rev-vdW-DF2 gives AlB2-type zirconium diboride [P6/mmm, #191] a density of states N(E) averaged over approximately EF ± 0.2 eV of 0.102 states/eV per atom.

PBEsol predicts that InAu2Bi [Pm] (at 8 GPa) has a density of states N(E) averaged over approximately EF ± 0.2 eV of 0.360 states/eV per atom and a ⟨vF⟩ of 10.04 10⁵ m/s.

HSE06 predicts that GeSnO [P3m1] has a density of states N(E) averaged over approximately EF ± 0.2 eV of 0.473 states/eV per atom and a ⟨vF⟩ of 7.320 10⁵ m/s.

HSE06 gives CrMgH6 [R-3, #148] a density of states N(E) averaged over approximately EF ± 0.2 eV of 0.059 states/eV per atom, a spin polarization near EF of 2.07 % and a largest local magnetic moment (spin contribution) of 2.913 Bohr magnetons.

LDA gives ZrCoNiZn [F-43m] (+0.5% uniaxial strain along [111]) a density of states N(E) averaged over approximately EF ± 0.2 eV of 0.809 states/eV per atom, a ⟨vF⟩ of 3.210 10⁵ m/s, an energy relative to the unstrained structure of 0.184 meV per atom and a tension-positive uniaxial stress of 0.933 GPa.

WC predicts that D022 VAl3 [I4/mmm] (+1% biaxial strain in the (110) plane) has a density of states N(E) averaged over approximately EF ± 0.2 eV of 0.255 states/eV per atom and a ⟨vF⟩ of 1.989 10⁵ m/s.

WC gives disilicon carbide [I-4m2, #119] a density of states N(E) averaged over approximately EF ± 0.2 eV of 0.174 states/eV per atom.

PBEsol+SOC gives NiMnO2 [Cmmm, #65] (pressure: 12 GPa) a density of states N(E) averaged over approximately EF ± 0.2 eV of 0.675 states/eV per atom, a largest local magnetic moment (spin contribution) of 3.884 Bohr magnetons and a highest atom-resolved orbital moment mL in absolute value of 0.095 Bohr magnetons.

SOGGA predicts that SnGe4 [R3m] has a density of states N(E) averaged over approximately EF ± 0.2 eV of 0.053 states/eV per atom.

rev-vdW-DF2 gives 3R-tantalum diselenide (strained +3% in shear between [1-100] and [11-20]) a density of states N(E) averaged over approximately EF ± 0.2 eV of 0.812 states/eV per atom, a ⟨vF⟩ of 2.592 10⁵ m/s, an energy relative to the unstrained structure of 3.442 meV per atom and a stress in shear of 1.606 GPa.

r²SCAN predicts that nickel monosilicide [Imma, #74] (same cell size and shape as NiAl) (remark: doubtful: it relaxed to a cell whose proportions differ from the given one's by over 8%) has a density of states N(E) averaged over approximately EF ± 0.2 eV of 0.492 states/eV per atom, a ⟨vF⟩ of 4.647 10⁵ m/s, a Drude plasma energy ħω_p averaged over directions of 5.912 eV and an orientationally averaged ρλ figure of merit of 8.661 10⁻¹⁶ Ω m². In experiments on unstrained NiSi (Pnma), the plasma energy is 3.8 eV (Drude fit to optical constants).

WC gives In5RuLu [P4/mmm, #123] (same cell size and shape as LaRuIn5) a density of states N(E) averaged over approximately EF ± 0.2 eV of 0.442 states/eV per atom.

LDA gives Bi2Sn2Mg [Cmc21, #36] (same cell size and shape as MgSn2Sb2) a density of states N(E) averaged over approximately EF ± 0.2 eV of 0.375 states/eV per atom.

r²SCAN predicts that WAl [P63/mmc] has a density of states N(E) averaged over approximately EF ± 0.2 eV of 0.532 states/eV per atom, a ⟨vF⟩ of 6.772 10⁵ m/s, a Drude plasma energy ħω_p averaged over directions of 6.990 eV, an in-plane Drude plasma frequency of 6.579 eV, an unscreened plasma frequency along c of 7.749 eV and an orientationally averaged ρλ figure of merit of 7.641 10⁻¹⁶ Ω m².

r²SCAN+SOC predicts that PdRuSc2 [Fm-3m, #225] has a density of states N(E) averaged over approximately EF ± 0.2 eV of 0.347 states/eV per atom and a ⟨vF⟩ of 4.881 10⁵ m/s.

r²SCAN gives V3W2 [I4/mmm] a density of states N(E) averaged over approximately EF ± 0.2 eV of 1.023 states/eV per atom.

HSE06 predicts that Cu2Nb [I4/mmm, #139] has a density of states N(E) averaged over approximately EF ± 0.2 eV of 0.654 states/eV per atom and a ⟨vF⟩ of 5.891 10⁵ m/s.

PBEsol predicts that Al3CdN [Pm-3m, #221] (same cell size and shape as CdSc3N) has a density of states N(E) averaged over approximately EF ± 0.2 eV of 0.545 states/eV per atom.

HSE06 gives Ga3AlZn4Y2 [C222, #21] a density of states N(E) averaged over approximately EF ± 0.2 eV of 0.176 states/eV per atom.

LDA gives Ag2MgBa [R-3m, #166] a density of states N(E) averaged over approximately EF ± 0.2 eV of 0.527 states/eV per atom and a ⟨vF⟩ of 5.750 10⁵ m/s.

r²SCAN+SOC predicts that Pb5Si3 [Pm, #6] has a density of states N(E) averaged over approximately EF ± 0.2 eV of 0.175 states/eV per atom.

BEEF-vdW predicts that SnCuLu [P63mc, #186] has a density of states N(E) averaged over approximately EF ± 0.2 eV of 0.167 states/eV per atom.

r²SCAN predicts that CoMoZrHf [P4mm, #99] (same cell size and shape as HfZrMoRh) has a density of states N(E) averaged over approximately EF ± 0.2 eV of 0.874 states/eV per atom, a ⟨vF⟩ of 3.817 10⁵ m/s, a spin polarization near EF of -4.65 % and a largest local magnetic moment (spin contribution) of 1.328 Bohr magnetons.

SOGGA11 predicts that CrBaF6 [R-3m, #166] (pressure: 12 GPa) has a density of states N(E) averaged over approximately EF ± 0.2 eV of 0.958 states/eV per atom, a spin polarization near EF of 100 % and a largest local magnetic moment (spin contribution) of 1.909 Bohr magnetons.

MS-PBEl predicts that HfTe [P-6m2] has a density of states N(E) averaged over approximately EF ± 0.2 eV of 0.117 states/eV per atom.

optB86b-vdW gives SnIrSe4 [C2/m, #12] (+1.6% (100) biaxial strain) a density of states N(E) averaged over approximately EF ± 0.2 eV of 0.655 states/eV per atom.

TM gives AuCuBa2 [R3m, #160] (remark: doubtful: the cell isn't fully relaxed) a density of states N(E) averaged over approximately EF ± 0.2 eV of 0.716 states/eV per atom and a ⟨vF⟩ of 3.398 10⁵ m/s.

PBEsol+SOC predicts that VAlO2 [R-3m] has a density of states N(E) averaged over approximately EF ± 0.2 eV of 0.566 states/eV per atom.

PBEsol gives Sr3Fe2O5 [Immm] a density of states N(E) averaged over approximately EF ± 0.2 eV of 0.492 states/eV per atom, a spin polarization near EF of -69.78 % and a largest local magnetic moment (spin contribution) of 2.190 Bohr magnetons. Experiment gives Sr3Fe2O5 (Immm) an ordered moment of 2.76 μB (for Fe, at 1.4 K, by neutron diffraction, on a powder).

BLYP gives Ag3CrS4 [P-43m, #215] a density of states N(E) averaged over approximately EF ± 0.2 eV of 0.535 states/eV per atom, a spin polarization near EF of 61.29 % and a largest local magnetic moment (spin contribution) of 1.311 Bohr magnetons.

PBEsol gives V2Zr [I4/mmm, #139] a density of states N(E) averaged over approximately EF ± 0.2 eV of 1.318 states/eV per atom, a ⟨vF⟩ of 2.671 10⁵ m/s, a Drude plasma energy ħω_p averaged over directions of 4.586 eV, an in-plane Drude plasma frequency of 4.873 eV, an unscreened plasma frequency along c of 3.952 eV and an orientationally averaged ρλ figure of merit of 7.426 10⁻¹⁶ Ω m².

HSE06 predicts that Zn3Co [I4/mmm, #139] (remark: doubtful: a missing or small moment may come from starting with too little spin, or none) has a density of states N(E) averaged over approximately EF ± 0.2 eV of 0.359 states/eV per atom and a ⟨vF⟩ of 5.882 10⁵ m/s.